When alpha-MgH2 (P42/mnm) is calculated with LDA, the cell length a is 4.428 Å and the c-axis length is 2.973 Å. Experimentally, it has a = 4.501, c = 3.01 Å (α, rutile).
We ran revPBE on LaPd2As2 (I4/mmm) and found that its ΔEf is -0.87 eV/atom.
When NaBaP3O9 (P212121) (on the r2SCAN structure) is calculated with DD-r2SCANH with spin-orbit coupling, the calculated smallest direct band-gap energy Eg,dir is 10.08 eV.
We ran optB88-vdW on LiTi2O4 spinel and found that its cell length a is 8.408 Å. Measurements on LiTi2O4 (Fd-3m) find a = 8.391 Å (diffraction).
When cubic perovskite CsSnCl3 is calculated with LDA, the ΔEf is -1.61 eV/atom.
When hexagonal ReB2 is calculated with vdW-DF-cx, the C33 is 1030 GPa, the C44 is 268 GPa and the C66 is 241 GPa. In experiments on ReB2 (P63/mmc), the C33 is 1023 GPa (hexagonal ReB2 type, 295 K, resonant ultrasound spectroscopy), the C44 is 269 GPa (hexagonal ReB2 type, 295 K, resonant ultrasound spectroscopy) and the C66 is 241 GPa (hexagonal ReB2 type, 295 K, resonant ultrasound spectroscopy).
When brucite Mg(OH)2 (P-3m1) is calculated with rev-vdW-DF2, the cell length a is 3.166 Å and the c-axis length is 4.681 Å. Measurements on it find a = 3.147, c = 4.769 Å (brucite).
We ran BLYP on AlB2-type TbB2 and found that its atomic volume is 12.7 Å3/atom. In experiments on it, the volume is 12.20 Å³/atom (diffraction).
We ran rVV10 on rock-salt PbSe (Fm-3m) and found that its ΔEf is -0.57 eV/atom. Measurements on PbSe (Fm-3m) find a formation enthalpy of -100 kJ/mol, or -0.5182 eV/atom (cubic, 298 K).
We ran PBE+D3 on cubic Lu2O3 and found that its calculated band gap is 3.61 eV. When Lu2O3 (Ia-3) is measured, the band gap is 5.79 eV (optical spectra).
When rock-salt HfC is calculated with r2SCAN, Reuss's bound at 300 K, the bulk modulus K is 239 GPa. Experimentally, it has a bulk modulus of 242 GPa (room-temperature experiment of Brown et al. 1966).
When cubic NaI (Fm-3m) is calculated with HSE06+D3, the Debye characteristic temperature is 182 K. As measured, NaI (Fm-3m) has a Debye temperature of 164 K (rocksalt, calorimetric, low-temperature limit).
We ran HSE06 on tetragonal Tl4PbTe3 (I4/mcm) and found that its atomic volume is 33.4 Å3/atom. Measurements on Tl4PbTe3 (I4/mcm) find a volume of 31.96 Å³/atom (diffraction).
We ran r2SCAN+D3 on monoclinic Li2ZrO3 and found that its atomic volume is 9.9 Å3/atom.
We ran AM05 on Cu3N (Pm-3m) and found that its cell length a is 3.770 Å. As measured, it has a = 3.814 Å (anti-ReO3 type, 130 K).
We ran r2SCAN+D3 on Na2Be4(B2O5)(BO3)2 (P1) and found that its atomic volume is 9.4 Å3/atom.
We ran G0W0 from r2SCAN on SrIn2O4 (Pnma) (on the r2SCAN structure) and found that its calculated band gap is 3.86 eV. Experimentally, it has an optical gap of 3.8 eV (from a Tauc plot, at an unstated temperature, by diffuse reflectance, on a powder).
When full-Heusler Ni2HfSn (Fm-3m) is calculated with RPBE, the ΔEf is -0.45 eV/atom.
We ran RPBE on YFe3 (R-3m) and found that its atomic volume is 15.9 Å3/atom.
When Mg3Cd (P63/mmc) is calculated with r²SCAN, the atomic volume is 21.3 Å3/atom.
When eulytine (Bi4Si3O12) is calculated with rev-vdW-DF2, the ΔEf is -2.12 eV/atom.
When α-Gd is calculated with vdW-DF2, the atomic volume is 34.9 Å3/atom. As measured, it has a volume of 33.10 Å³/atom (diffraction).
When pyrite-type MnSe2 is calculated with HSEsol, the calculated smallest direct band-gap energy Eg,dir is 1.84 eV.
When ScMn2 Laves phase is calculated with r2SCAN0, the ΔEf is -0.03 eV/atom.